1. In6GaN2Sb5 (space group R3m): MACE-MPA-0 (machine-learned potential) (remark: without LO-TO splitting) highest-frequency Γ mode without LO–TO splitting 563 cm-1
2. SrSbO3 (space group C2/m): SevenNet-l3i5 (machine-learned potential) (remark: without LO-TO splitting) highest-frequency Γ mode without LO–TO splitting 579 cm-1
3. ThTlLiSe3 (space group Cmcm): MACE-MPA-0 (machine-learned potential) (remark: without LO-TO splitting) highest-frequency Γ mode without LO–TO splitting 377 cm-1
4. C32H30O8S2 (space group P-1), at 1.5 GPa: r²SCAN+D3(BJ) (remark: doubtful: the cell isn't fully relaxed; without LO-TO splitting) highest-frequency Γ mode without LO–TO splitting 3235 cm-1
5. PdS (space group P63/mmc), +1% biaxial strain in the (0001) plane: DFT (LDA) (remark: without LO-TO splitting) highest-frequency Γ mode without LO–TO splitting 238 cm-1; vs lab value: unstrained PdS (tetragonal PdS, P42/m): highest zone-centre phonon = 400.1 cm⁻¹ (ceramic, 10 K, Raman scattering)
6. PbMg2Cl6 (space group P-31m): DFT-PBEsol (remark: without LO-TO splitting) highest-frequency Γ mode without LO–TO splitting 288 cm-1
7. NaCl-type ZnPo: PET-MAD-S 1.6 (machine-learned potential) (remark: without LO-TO splitting) highest-frequency Γ mode without LO–TO splitting 60 cm-1
8. CuAlTe2 (space group Pmn21): SevenNet-0 (machine-learned potential) (remark: without LO-TO splitting) highest-frequency Γ mode without LO–TO splitting 326 cm-1
9. Sc2YS (space group R-3m): DFT-PBEsol (remark: without LO-TO splitting) highest-frequency Γ mode without LO–TO splitting 341 cm-1
10. GaAlPSb (space group P3m1), +3.38% shear strain between [0001] and [11-20]: DFT-PBEsol (remark: without LO-TO splitting) highest-frequency Γ mode without LO–TO splitting 415 cm-1
11. Ca5TaSb3O15 (space group P3m1): MACE-MPA-0 (machine-learned potential) (remark: without LO-TO splitting) highest-frequency Γ mode without LO–TO splitting 833 cm-1
12. MgSc2Fe (space group P4/mmm), +2% biaxial strain in the (001) plane, other dimensions held: DFT (r2SCAN) (remark: without LO-TO splitting) highest-frequency Γ mode without LO–TO splitting 284 cm-1